Cs2GeTe4 (P2_1/c, no. 14), temperature: 300 by Boltzmann equation in PET-MAD, on a structure that the potential relaxed and DFT didn't → direction-averaged lattice thermal conductivity at 300 K from the phonon BTE with a machine-learning interatomic potential 0.216 W m-1 K-1, highest principal lattice thermal conductivity at 300 K from the Peierls–Boltzmann equation with a machine-learned force field 0.24 W m-1 K-1, min. principal κL (300 K, BTE, MLIP) 0.19 W m-1 K-1, MLIP-based Boltzmann-transport lattice thermal conductivity anisotropy (highest/lowest direction) at 300 K 1.21, direction-averaged LTC in the isotopically pure limit at 300 K (MLP-based phonon BTE) 0.22 W m-1 K-1, average phonon linewidth as a percentage of frequency at 300 K from a BTE calculation with a machine learning potential (MLP) 5.57 %
Zn2Si2As3P (C2) by TASK → calculated difference between the minimum direct gap and the fundamental gap with the TASK functional 0.02 eV
O5SSn (C2/c, no. 15) by HSE → volume 13.3 Å³ per atom
orthorhombic lanthanum scandate by an optimally tuned hybrid (PBE-based) → tuned short-range Fock exchange fraction α 24.4 %, spatial spread of the Wannier orbital on which the hybrid functional is tuned 1.44 Å²
Y3MnCo8 (R-3m) by r²SCAN → volume 14.9 Å³ per atom
Co4Ga3Ti (R-3m, no. 166) by r²SCAN → formation energy from the elements -0.33 eV atom⁻¹
MgTe3Zn2 (Cc, no. 9) by HSE → BTE-calculated a-axis lattice thermal conductivity κL at T = 300 K at the HSE06 level 12.49 W m-1 K-1, phononic thermal conductivity κph parallel to the crystallographic b axis at 300 K from the BTE at the HSE06 level 11.70 W m-1 K-1, c-axis lattice thermal conductivity at 300 K from the Boltzmann transport equation with HSE06 12.29 W m-1 K-1, MFP below which phonons contribute 50% of κ_lat at 300 K (HSE06, BTE) 391.0 nm, mean phonon thermal conductivity κph at 300 K for isotopically pure material (Boltzmann transport, HSE06) 12.36 W m-1 K-1, HSE06-BTE ratio of four-phonon to total scattering for heat-conducting modes at T = 300 K 19.7 %
CaGe3Pt (I4mm, no. 107) by r²SCAN → density ρ 7.59 g cm⁻³, cohesive energy 4.47 eV atom⁻¹, Fermi-level density of states 0.285 per eV per atom
Cd2Na (P6/mmm, no. 191), (0001) surface plane by r²SCAN+rVV10 → electron work function 2.70 eV
La5Te7 (C2/m, no. 12) by r²SCAN → polarization contrast in reflectance at 633 nm 3 points, average interband ε2 from 800 to 2500 nm 2.7, spectrally averaged (700–1350 nm) volume-normalised absorption of a small nanosphere in water 2.06 μm² per μm³, spectrally averaged (400–700 nm) volume-normalised absorption of a small nanosphere in water 4.5 μm² per μm³
AlFe2Ti (Fm-3m, no. 225) by r²SCAN → width of the energy window where the principal components of Re ε differ in sign 0.00 eV, CIELAB chroma 3, CIE 1976 lightness (L*) 79, CIE a* -2, yellowness (b*) -1, smallest principal value of ħω_p 2.98 eV
Co3Sn2Ti2 (R3m, no. 160) by r²SCAN+DMFT at 600 K with a fixed double counting → change in resistivity ρ on lowering the assumed scattering rate from Γ to Γ/10 26 %, κel (DMFT, PM phase, T = 600 K) 2.4 W m-1 K-1
Ni2RhTa (Amm2, no. 38) by r²SCAN+rVV10 → density ρ 13.04 g cm⁻³, formation energy ΔEcp relative to the most competing phases 9 meV atom⁻¹, cohesive energy 6.40 eV atom⁻¹, Fermi-level density of states 0.30 per eV per atom
Cu7Ge (Fm-3m, no. 225) by r²SCAN, for the best-conducting or the mean polarisation → Epl of the lowest plasmon mode (best-conducting or average polarization) 12.12 eV
As4Ge2Sr3 (P2_1/c, no. 14) by HSE06 with spin-orbit coupling where it matters, over all directions → CBM effective mass 0.68 m0
RbMgAlF6 (Imma) by an optimally tuned hybrid (PBE-based, with a spin-orbit correction) → calculated lowest direct band gap minus fundamental band gap from the optimally tuned hybrid 0.20 eV
HgMgSeTe (R3m, no. 160) by r²SCAN+rVV10 → formation energy from the elements -0.72 eV atom⁻¹
AuGe4 (Ccce) by r²SCAN → density ρ 8.51 g cm⁻³, formation energy ΔEcp relative to the most competing phases 279 meV atom⁻¹, cohesive energy 3.51 eV atom⁻¹, Fermi-level density of states 0.39 per eV per atom
AuFHgSe (Pmma, no. 51) by r²SCAN → density ρ 9.68 g cm⁻³, formation energy ΔEcp relative to the most competing phases 172 meV atom⁻¹, cohesive energy 2.40 eV atom⁻¹, Fermi-level density of states 0.04 per eV per atom
beta-NaFeO2-type cadmium germanium nitride, (100) surface plane by r²SCAN+rVV10 → γ_surf 1.70 J m⁻²
L12 FeNi3 (Pm-3m, no. 221) by r²SCAN → bulk modulus B0 211 GPa
Ti2GaN (P63/mmc) by r²SCAN+rVV10 → bulk modulus B0 176 GPa; vs experimental value: bulk modulus = 189 GPa (hexagonal, fit to compression data up to about 50 GPa)
MgAlON (Pca21) by DD-RSH-CAM → calculated band gap 5.64 eV
BiO9Ta3 (P2_1/m, no. 11) by r²SCAN → volume 12.9 Å³ per atom
Al2GaN3 (Cm, no. 8) by HSE → calculated band gap 4.68 eV; vs experimental value: Al2GaN3 (alloy, P63mc): band gap = 4.87 eV (film, optical transmittance and reflectance)
Mg2S3Zn (Cmc2_1, no. 36), temperature: 300, mass of: Zn, mass: 24.3 by Boltzmann equation in r²SCAN+rVV10, with Zn's mass set to 24.3 → κl,avg (300 K, BTE, r2SCAN, mass of one element modified) 27.52 W m-1 K-1, largest principal value of the r2SCAN BTE lattice thermal conductivity tensor at 300 K with the mass of one element artificially altered 28.84 W m-1 K-1, lattice thermal conductivity along the least conductive direction at 300 K (BTE, r2SCAN, one element's atomic mass modified) 25.34 W m-1 K-1, ratio of maximum to minimum directional lattice thermal conductivity at 300 K from the Boltzmann transport equation with r2SCAN and an altered atomic mass for one element 1.14, κ_lat (avg., isotopically pure, 300 K, r2SCAN-BTE, mass of one element modified) 28.73 W m-1 K-1, mean fractional linewidth ⟨Γ/ω⟩ at T = 300 K from the phonon BTE (r2SCAN, one element assigned a different mass) 0.71 %
YVO4 (I41/amd), (310) surface by r²SCAN → γ_surf 0.81 J m⁻²
WMo2MnB4 (Amm2) by r²SCAN → bulk modulus B0 292 GPa
Li3FeF6 (lithium hexafluoroferrate) (R-3, no. 148) by r²SCAN → calculated band gap 2.67 eV
AuCrO4 (P-1, no. 2) by r²SCAN+U → magnetic moment 0.00 μB per atom
CsMgPO4 (Pnma) by r²SCAN → magnetic moment 0.00 μB per atom
spinel MgO4Rh2 (Fd-3m, no. 227) by r²SCAN+U → calculated minimum direct band gap 1.59 eV, calculated energy gap including spin-orbit interaction 1.59 eV